{"compound": "ordered Sc0.5In0.25Al0.25N", "space_group": "Cm", "system": "at 2.5 GPa", "method": "GGA-PBE", "cell volume per atom [A^3/atom]": 11}
{"compound": "VHfO4", "space_group": "I-4m2", "system": "-1% biaxial strain in the (001) plane", "method": "GGA-PBE", "cell volume per atom [A^3/atom]": 13}
{"compound": "Mg2SiSe6S", "system": "freestanding sheet, -1.5% biaxial strain in its plane", "method": "r²SCAN", "remark": "doubtful: the cells may differ in a second way, such as a distortion that only some of them made, so their differences needn't come from the stated change", "theoretical minimum direct band gap [eV]": 1.218}
{"compound": "CdLiPO4", "space_group": "I-4", "system": "+0.8% biaxial strain in the (110) plane", "method": "GGA-PBE", "cell volume per atom [A^3/atom]": 14, "measured": "unstrained CdLiPO4 (Pna21): volume 11.54 Å³/atom (diffraction)"}